DFT results

LDA gives ZrCuGaAl (Pmmm, no. 47) an energy of formation of -0.48 eV/atom.

PET-MAD-S 1.6 (machine-learned potential) predicts that NaBiSeTe (R3m) has a shear modulus (Hill average) of 18.57 GPa, a Young's modulus (Hill average) of 46.74 GPa, an elastic constant C11 of 64.66 GPa, an elastic constant C12 of 20.09 GPa, an elastic constant C13 of 19.97 GPa and an elastic constant C33 of 45.12 GPa.

r²SCAN predicts that Hf2SnN (P63/mmc, no. 194) (cell parameters taken from Ti2SnN) has a phonon-limited resistivity at 300 K of 11.5 μΩ cm.

r²SCAN gives indium vanadate (I41/a, no. 88) a volume of 10.9 Å³/atom. Measurements on InVO4 (Cmcm) find a volume of 13.53 Å³/atom (diffraction).

r2SCAN+rVV10 predicts that MoPt6Zn (P4/mmm) has a volume of 14.9 Å³/atom.

HSE06 predicts that Ni2CuTi (I4/mmm, no. 139) has a computed band gap of 0.00 eV.

r²SCAN predicts that Be2SnGeP4 (I-4, no. 82) has an energy of formation of -0.30 eV/atom.

r²SCAN predicts that SrGeTa2O8 (C2/m, no. 12) (remark: doubtful) has a mean electron mass of 1.86 m_e.